Simulation summary

- Si4GeSn3 [Pmm2], +0.8% biaxial strain in the (010) plane: DFT (PBEsol) softest optical mode frequency at q = 0 (negative if unstable) 62.04 1/cm
- TiNb2 [I4/mmm]: N12 volume per atom 17.3 Å³ per atom
- TaCu2 [I4/mmm]: EAM (force field) GH 42.83 GPa, polycrystalline Young's modulus (Hill) 114.7 GPa, maximum phonon frequency at Γ (simulation cell) 245.3 1/cm, Poisson's ratio (Hill) 0.339, aggregate compressional wave velocity VP 3.729 km s⁻¹, polycrystalline transverse sound velocity 1.842 km s⁻¹
- vanadium monoxide (VO) [P4/nmm], +1.5% shear deformation between [100] and [001]: hybrid DFT (HSE06) D(E) averaged from about 0.2 eV below to about 0.2 eV above EF 0.419 states/eV per atom, Fermi-surface average of vF 4.060 10⁵ m/s, energy relative to the unstrained structure -5.926 meV per atom, shear stress σs -8.111 GPa
- zinc metasilicate ilmenite: r2SCAN+D3(BJ) volume per atom 8.9 Å³ per atom; vs lab value: ZnSiO3 (C2/c): volume 11.05 Å³/atom (diffraction)
- MgZn4Se5 [I-4]: DFT (r2SCAN) static k value 8.9
- AgAlO2 [P63/mmc], -1.5% biaxial strain in the (11-20) plane: r2SCAN+D3(BJ) (remark: without LO-TO splitting) highest optical phonon frequency at Γ 839 1/cm; vs lab value: unstrained AgAlO2 (3-layer polytype, R-3m): highest zone-centre phonon 711 cm⁻¹ (powder, Raman)
- Na2TaBiO6 [R3], -0.8% biaxial strain in the (0001) plane: DFT (r2SCAN) calculated band gap 1.86 eV
- SrCu2S2 [I4/mmm]: PBEsol0 calculated band gap 2.80 eV
- Fe5SiAs [P4/mmm], -3% biaxial strain in the (001) plane, other dimensions held: DFT (PBEsol) average distance from each atom to its closest neighbor 2.334 Å, minimum first-shell distance around Si 2.389 Å, maximum distance from Si to its first-shell neighbors 2.540 Å
- Mn2PtGe [P4/mmm], -2.4% [100] uniaxial strain: WC D(E) averaged from about 0.2 eV below to about 0.2 eV above EF 0.800 states/eV per atom, Fermi-surface average of vF 2.539 10⁵ m/s, spin polarisation in the vicinity of the Fermi level -48.86 %, largest single-site spin moment (m_max) 3.152 μB
- Sr3PBr3 [Pm-3m]: PET-OMAD-S (machine-learned potential) volume per atom 32.8 Å³ per atom